r²SCAN predicts that Ti5MoN6 in P63/mmc, no. 194 has a modulus of rigidity of 179 GPa and a tensile modulus of 449 GPa.
PBEsol+DMFT at 600 K with a fixed double counting predicts that Zr2CoCuSn2 in I-42d, no. 122 (double counting: fixed, bands: pbesol, kelvin: 600) has a share of the density of states projected onto magnetic ions at the poorer gap edge in dynamical mean-field theory (0 if there is no gap or a wide band sets it) of 0.00 %.
Experiment gives Ag3PS4 (Pmn21) a band gap of 2.43 eV (powder, diffuse reflectance). DD-RSH-CAM with spin-orbit coupling gives Ag3PS4 in Pmn21 a calculated band gap of 2.67 eV.
As measured, TiO2 (P42/mnm) has a volume of 10.41 Å³/atom (diffraction). r2SCAN+U gives hollandite TiO2 in I4/m (no spin) a V/N of 12.9 Å3/atom.
r²SCAN gives the (10-10) surface of KNaSO4 in P3m1 (remark: perhaps lowered by a distortion) a specific surface energy of 0.39 J m⁻².
r²SCAN predicts that Ge5Si11 in P1, no. 1 has a density of 3.34 g/cm³, an energy relative to competing phases of 7 meV/atom and a cohesive energy Ec of 4.41 eV/atom.
r²SCAN gives YCu3Cr4O12 in Im-3 a formation energy from the elements of -2.03 eV/atom.
r²SCAN predicts that the (11-22) surface of Zr2Fe3Si in P63/mmc has a specific surface energy of 2.32 J m⁻².
r²SCAN gives chalcopyrite copper gallium disulfide an energy to release solid elemental sulfur of 1.25 eV per S atom and a weight loss as sulfur in the first decomposition step of 21.7 %.
r²SCAN predicts that Sm2WN4 in Fddd, no. 70 has a density of 8.12 g/cm³ and an energy relative to competing phases of -58 meV/atom.
r²SCAN gives rock-salt holmium arsenide (remark: 4f moments left out) a magnetic moment of 0.00 Bohr magnetons per atom.
r²SCAN gives SrAg3Sb2 in C2/m, no. 12 a maximum phonon frequency ω_max at the Gamma point (no NAC) of 163 cm-1.
r²SCAN predicts that FeCoPd6 in P4/mmm, no. 123 has a density of 10.91 g/cm³, an energy relative to competing phases of 36 meV/atom, a cohesive energy Ec of 4.32 eV/atom and a DOS at EF of 0.67 per eV per atom.
PBEsol+DMFT at 600 K with a fixed double counting, paramagnetic predicts that HfNi2B2 in C2/c, no. 15 (double counting: fixed, bands: pbesol, kelvin: 600) has an energy gap from paramagnetic DMFT of 0.0 eV, a mass enhancement m*/m from DFT+DMFT of 1.17, a coefficient of the T-linear electronic heat capacity per formula unit in DMFT of 7.6 mJ/(mol K²), a maximum single-axis long-lived local moment of the paramagnetic phase from DMFT of 0.05 Bohr magnetons and a largest DMFT instantaneous on-site magnetic moment (z component) of 1.06 Bohr magnetons.
r²SCAN gives WRu5Si4 in P4/mmm, no. 123 a V/N of 12.8 Å3/atom.
r²SCAN predicts that the TaMo7(1 1 0) surface in Immm, no. 71 has a specific surface energy of 3.17 J m⁻².
r2SCAN+U predicts that Sr16V12O39 in P1 (remark: the magnetic order is undecided) has a largest site-resolved magnetic moment of 1.31 Bohr magnetons, a magnetization of 0.028 T and a magnetic energy difference ΔE = E_other − EFM (lowest-energy other order) of -8 meV per magnetic atom.
r²SCAN predicts that LiBaP in P63/mmc has a V/N of 25.7 Å3/atom.
PBEsol+DMFT at 600 K predicts that nickel(II) tungstate in P2/c, no. 13 has a share of the density of states projected onto magnetic ions at the poorer edge of that gap of 4 %.
r²SCAN predicts that the tantalum monoboride(1 3 0) surface in Cmcm, no. 63 has a specific surface energy of 3.68 J m⁻².
PBEsol+DMFT at 600 K with a fixed double counting, paramagnetic predicts that Sr2NiCu in P63/mmc, no. 194 has an energy gap from paramagnetic DMFT of 0.0 eV, a mass enhancement m*/m from DFT+DMFT of 1.11, a coefficient of the T-linear electronic heat capacity per formula unit in DMFT of 8.8 mJ/(mol K²), a largest DMFT instantaneous on-site magnetic moment (z component) of 0.86 Bohr magnetons and a maximum single-axis long-lived local moment of the paramagnetic phase from DMFT of 0.06 Bohr magnetons.
Experiment gives MnPtGa (P63/mmc) a volume of 15.08 Å³/atom (diffraction). r²SCAN predicts that hexagonal MnPtGa in P63/mmc has a V/N of 15.1 Å3/atom.
r2SCAN+rVV10 gives Sn3Se4 in Pbam, no. 55 a V/N of 28.6 Å3/atom.
r2SCAN+rVV10 gives Hg2Cd2ZnTe5 in Cm, no. 8 a calculated band gap of 0.52 eV.